Calculated properties

When Te-site I in Sc$_{2}$TeSe (R3m) (1/7 substitution) is calculated with r2SCAN meta-GGA, the ΔE$_{sub}$ is 1.1 eV.

We ran DFT (PBEsol) on MgHgZn$_{2}$SeS$_{3}$ (Cm) and found that its orientationally averaged effective hole mass (harmonic average) is 0.430 mₑ, its G$_{VRH}$ is 21.89 GPa, its Hill Young's modulus E$_{H}$ is 58.89 GPa, its highest phonon frequency at q = 0 for the cell used in the calculation is 353.0 1/cm, its alloy formation enthalpy from the Cm parent compounds MgHgZn$_{2}$Se$_{4}$ and MgHgZn$_{2}$S$_{4}$ is -8.100 meV per atom and its VRH Poisson's ratio is 0.345.

We ran HSE06 hybrid DFT on a (100)-oriented surface of CsTiSeS$_{2}$ (P-1) (thickness t = 16.1 Å) and found that its CBM depth below vacuum is 3.7 eV.

We ran vdW-DF-C09 on a (11-20)-oriented surface of AgInSe$_{2}$ (R3m) (thickness t = 6.5 Å) and found that its CBM depth below vacuum is 4.6 eV.

We ran HSE06 hybrid DFT on a (100)-oriented surface of FePdP (P4/nmm) (thickness t = 10.8 Å) (remark: doubtful: it includes the strain energy of another functional's geometry) and found that its surface energy γ is -0.3 J m⁻².

When Cs$_{2}$KInCl$_{6}$ (Fm-3m) is calculated with HSE06 hybrid DFT, the lattice parameter a is 11.06 angstrom, the volumetric mass density is 3.102 g/cm3, the mean NN distance is 2.850 angstrom and the minimum nearest-neighbour distance is 2.522 angstrom.

When a neutral Y-on-La antisite (site 3 of 5) in La12Y3Sc (P4/mmm) (32-atom cell) is calculated with DFT-LDA, the N(E) within ~0.4 eV of E$_{F}$ is 1.457 states/eV per atom.

We ran r²SCAN+rVV10 on Ge-site Ga in Ni$_{5}$Al$_{2}$Ge (C2/m) (1/4 substitution) and found that its N(E) within ~0.4 eV of E$_{F}$ is 0.579 states/eV per atom.

We ran r2SCAN meta-GGA on Al-site Ga in Zr$_{6}$InAl (Pm-3) (1/4 substitution) and found that its lattice parameter a is 5.589 angstrom, its average bond length at the dopant site (12 nearest neighbors) is 3.112 angstrom and its atomic volume change ΔΩ/Ω$_{0}$ is -0.267 %.

We ran DFT-LDA on a neutral Cl vacancy (site 2 of 3) in a sheet of Nb$_{3}$TeCl$_{7}$ (cell size N$_{atoms}$ = 33) (remark: doubtful: the moment doesn't fit the electron count, so bands are partly filled on this k-mesh) and found that its net spin magnetization integrated over the cell is 0.708 μB and its highest spin magnetic moment among all atomic sites is 0.074 μB.

When Ba substituting for Rb in RbAuC2 (P4/mmm) (1 in 8) is calculated with DFT (PBEsol), the ΔE$_{sub}$ is -1.0 eV.

We ran r²SCAN+rVV10 on TiNbNi (Ima2) and found that its E$_{form}$ is -0.2 eV/atom.

We ran DFT-LDA on Ti2Ni (Fd-3m) and found that its N(E) within ~0.4 eV of E$_{F}$ is 1.472 states/eV per atom.

When Zr substituting for Ga in zinc-blende GaSb (F-43m) (1 in 16) is calculated with TASK, the net spin magnetization integrated over the cell is 1.001 μB and the highest spin magnetic moment among all atomic sites is 0.677 μB.

We ran DFT (PBEsol) on LiAg$_{2}$BiCl$_{6}$ (R3) and found that its lattice parameter a is 6.738 angstrom and its c-axis lattice parameter is 17.97 angstrom.

When a (11-20)-oriented surface of PdNi$_{3}$GeSi (P3m1) (thickness t = 4.0 Å) is calculated with r²SCAN+rVV10 (remark: doubtful: it includes the strain energy of another functional's geometry), the surface energy γ is 1.9 J m⁻².

When the (11-20) surface of NiCuAl3 (R3m) (5.5 Å film) is calculated with DFT-LDA (remark: doubtful: it includes the strain energy of another functional's geometry), the surface energy γ is 1.5 J m⁻².

We ran HSE06 hybrid DFT on Ti$_{5}$Zn$_{2}$Ga$_{5}$ (C2/m) and found that its N(E) within ~0.4 eV of E$_{F}$ is 0.386 states/eV per atom.

When the (100) surface of Co2Ag2Cu3 (C2/m) (8.5 Å film) is calculated with r2SCAN meta-GGA, the net magnetic moment μ is 0.6 Bohr magnetons per atom.

When Zr substituting for Sn in Sr2SnO4 (P42/ncm) (1 in 4) is calculated with TPSSh, the calculated largest gap near E$_{F}$ is 4.261 eV and the calculated energy of the lowest unoccupied state relative to the highest occupied state is 4.261 eV. As measured, undoped Sr2SnO4 (Cmce) has an optical gap of 4.6 eV (roughly, at an unstated temperature, by optical absorption).

We ran PET-OMat-S (machine-learned potential) on Y$_{3}$Se$_{2}$ (R-3c) (remark: without LO-TO splitting) and found that its highest-frequency Γ mode without LO–TO splitting is 211 1/cm.

We ran SG4 on CoCu4NiAl6 (P2/m) and found that its cell volume per atom is 12 Å³/atom.

We ran PBEsol+DMFT on Ga-site Mn in D03 Fe$_{3}$Ga (Fm-3m) (1/8 substitution) and found that its maximum long-time d-shell magnetic moment in the paramagnetic phase is 2.943 μB and its highest instantaneous on-site magnetic moment of the d electrons is 3.270 μB.

When a (001)-oriented surface of Y$_{2}$FeC$_{2}$ (C2/m) (thickness t = 16.9 Å) is calculated with HSE06 hybrid DFT, the N(E) within ~0.2 eV of E$_{F}$ is 0.232 states/eV per atom, the spin polarization around the Fermi energy is -17.05 % and the highest spin magnetic moment among all atomic sites is 2.193 μB.

We ran DFT (PBEsol) on MnZnGa$_{4}$O$_{8}$ (F-43m) (remark: doubtful) and found that its orientationally averaged effective hole mass (harmonic average) is 3.552 mₑ.

When P-site N (site 5 of 6) in TaNb$_{3}$AsP$_{3}$ (Cm) (1/12 substitution) is calculated with DFT (PBEsol) (remark: doubtful: it relaxed to a cell whose proportions differ from the given one's by over 8%), the ΔE$_{sub}$ is 1.4 eV.

When the (100) surface of Ca2Hf3O8 (C2/m) (15.7 Å film) is calculated with HSE06 hybrid DFT, the calculated E$_{g}$^dir is 4.677 eV.

We ran DFT (PBEsol) on a (10-10)-oriented surface of BaGdO$_{3}$ (R-3c) (thickness t = 3.6 Å) and found that its mean NN distance is 2.208 angstrom and its film thickness measured between the outermost atomic centers is 3.001 angstrom.

When YNbAsO (P4/nmm) is calculated with HISS, the calculated band gap E$_{g}$ is 0.0 eV.

When Ba$_{3}$Pd$_{4}$Zn$_{4}$ (I-42m) is calculated with optPBE-vdW, the N(E) within ~0.4 eV of E$_{F}$ is 0.557 states/eV per atom.

We ran r2SCAN meta-GGA on Ru-site Fe in Ba$_{3}$CaRu$_{2}$O$_{9}$ (P-3m1) (25% Fe doping) and found that its N(E) within ~0.4 eV of E$_{F}$ is 0.055 states/eV per atom, its net spin magnetization integrated over the cell is 0.000 μB and its highest spin magnetic moment among all atomic sites is 2.373 μB.

When Zr2GaC (P63/mmc) is calculated with EV93, the N(E) within ~0.2 eV of E$_{F}$ is 0.341 states/eV per atom.